Computed values

We ran r²SCAN+rVV10 on rhombohedral Pb4TeF6 (space group R-3m) and found that its net moment is 0.00 μB/atom. We ran Boltzmann equation in r²SCAN on tetragonal Be2SiO4 (space group I-42d) (temperature: 300) and found that its mean lattice thermal conductivity at 300 K by the Boltzmann equation in r2SCAN is 85.18 W/(m K), its lattice thermal conductivity in its worst direction at 300 K by the Boltzmann equation in r2SCAN is 84.30 W/(m K), its ratio of the best direction's lattice thermal conductivity to the worst's at 300 K by the Boltzmann equation in r2SCAN is 1.02, its mean width of the phonons, as a share of their frequency, at 300 K by the Boltzmann equation in r2SCAN is 0.31 % and its share of the lattice thermal conductivity that is tunnelling between modes at 300 K by the Boltzmann equation in r2SCAN is 0.72 %. When a perovskite MnSnO3(102) slab (space group Pnma) is calculated with r²SCAN+U, the ionization energy is 5.13 eV. We ran r²SCANh on VSbO4 (space group I41md) and found that its largest atomic moment is 1.53 μB, its magnetisation is 0.36 T and its lead of parallel spins over the best other order is 2 meV per magnetic atom. When monoclinic LaCI (space group C2/m) is calculated with r²SCAN, from the optical spectrum, the plasma energy of the free electrons is 2.23 eV. When monoclinic Bi2AsS2 (space group C2/m) is calculated with r²SCAN+rVV10, the volume is 25.7 Å³/atom. We ran r²SCAN+U on columbite CuNb2O6 (remark: the magnetic order is undecided) and found that its largest atomic moment is 0.75 μB, its magnetisation is 0.11 T and its lead of parallel spins over the best other order is 0.0 meV per magnetic atom. We ran r²SCAN+U on wolframite-type FeVO4 (space group P2/c) and found that its volume is 9.9 Å³/atom. Experimentally, FeVO4 (Cmcm) has a volume of 11.86 Å³/atom (diffraction).